C<sub>6</sub>H<sub>18</sub>I<sub>4</sub>N<sub>2</sub>Pb (P2<sub>1</sub>/c, No. 14) | r2SCAN shifted to the HSE06 gap with spin–orbit coupling | calculated onset above band gap: 0.00 eV | onset of direct absorption at 10 per μm: 2.82 eV | direct absorption at 589 nm: 1.8 per μm | efficiency of an ideal solar cell 0.5 μm thick by direct absorption: 20.7 %
UBr2F (R3m, no. 160) | r2SCAN+rVV10 shifted to the HSE06 gap | refractive index at 589 nm (across c): 2.08 | refractive index at 589 nm (along c): 1.96
Sc<sub>4</sub>Pt<sub>7</sub>Ga<sub>6</sub> (Im-3m, No. 229) | r2SCAN meta-GGA | electrons per atom (filled shells, Ga 4p): 2.4 | band centre from the Fermi level (filled shells, Ga 4p): -3.47 eV
Hf(HPO<sub>4</sub>)<sub>2</sub>·H<sub>2</sub>O (P2<sub>1</sub>/c, No. 14) | r2SCAN+rVV10 | electron effective mass: 8.90 electron masses
Ca6IrTe2 (P-62m) | r2SCAN+rVV10 | mean Bader charge (Ca): 1.26 e | mean Bader charge (Ir): -4.02 e | mean Bader charge (Te): -1.78 e
Ti<sub>3</sub>MoPd<sub>2</sub> (Cmmm, No. 65) | r2SCAN meta-GGA | shear modulus: 62.0 GPa | Young's modulus: 166 GPa | Poisson ratio: 0.34 | density: 8.06 g/cm³ | hydrostatic bulk modulus: 175 GPa | universal anisotropy index: 0.05
Rh4SiP (R-3m) | r2SCAN meta-GGA | interband ε2 (3 eV): 6.6 | interband ε2 (5 eV): 10
CsThMo<sub>2</sub>O<sub>8</sub>Cl (P2<sub>1</sub>/c, No. 14) | r2SCAN meta-GGA | volume: 19.4 Å³ per atom; vs experimental value: volume 18.84 Å³/atom (100 K, diffraction)